Calculated properties

Si2GeO6 (C222), -1.5% biaxial strain in the (100) plane | GGA-PBEsol | volume 15 Å³ per atom
C₂HfSi (P6₃mc, No. 186) | rev-vdW-DF2 | volume 13 Å³ per atom
ordered Mg₀.₅Zn₀.₅O (P-4m2, No. 115) | SevenNet-0+D3(BJ) (machine-learned potential) | volume 12 Å³ per atom
CaPbF₄ (calcium lead fluoride) (R-3m, No. 166), biaxially strained by -1% in the (0001) plane | WC | volume 15 Å³ per atom
L10 NiZn (P4/mmm), +1% biaxial strain in the (001) plane | PET-MAD-S 1.6 (machine-learned potential) | volume 12 Å³ per atom [experimental value: unstrained NiZn (P4/mmm): volume = 12.19 Å³/atom (diffraction)]
Ba2AlSbO6 (P4/mmm) | r²SCAN | volume 13 Å³ per atom
ordered Hf₀.₂₅Zr₀.₅Ti₀.₂₅O₂ (P-42m, No. 111), pressure: 2.5 GPa | GGA-PBEsol | volume 11 Å³ per atom
ordered Ge₀.₆₂₅Si₀.₃₇₅ (P3m1, No. 156) | GGA-PBEsol | volume 22 Å³ per atom
rock salt hafnium(IV) carbide (Fm-3m, No. 225) | GGA-PBEsol | volume 12 Å³ per atom
Cs₃MnF₆ (cesium manganese fluoride) (P-1, No. 2) | PBE+U | volume 22 Å³ per atom
CdLi₂S₄Si (I-4, No. 82), uniaxial strain ε = -3% along [001] | r²SCAN | volume 21 Å³ per atom
CdZn4S5 (R3m), +2.4% biaxial strain in the (10-10) plane | Stillinger-Weber (force field) | volume 21 Å³ per atom